LaTaO4 (Cmc21): theory against experiment

Volume. In the lab it is 13.63 Å³/atom (diffraction), 13.70 Å³/atom (diffraction), 13.61 Å³/atom (diffraction) and 13.72 Å³/atom (diffraction). Calculations give 14.08 Å³/atom with SevenNet-0 (machine-learned potential), 13.62 Å³/atom with rev-vdW-DF2, 14.05 Å³/atom with GGA-PBE, 14.07 Å³/atom with MACE-MPA-0 (machine-learned potential), 14.1 Å³/atom with PET-OMAD-S (machine-learned potential), 13.48 Å³/atom with PET-MAD-S 1.6+D3(BJ) (machine-learned potential), 13.67 Å³/atom with r2SCAN+SOC, 13.69 Å³/atom with HSE, 13.33 Å³/atom with HSEsol, 13.73 Å³/atom with SevenNet-0+D3(BJ) (machine-learned potential), 13.69 Å³/atom with r²SCAN, 13.62 Å³/atom with r2SCANh, 13.17 Å³/atom with LDA and 13.49 Å³/atom with GGA-PBEsol.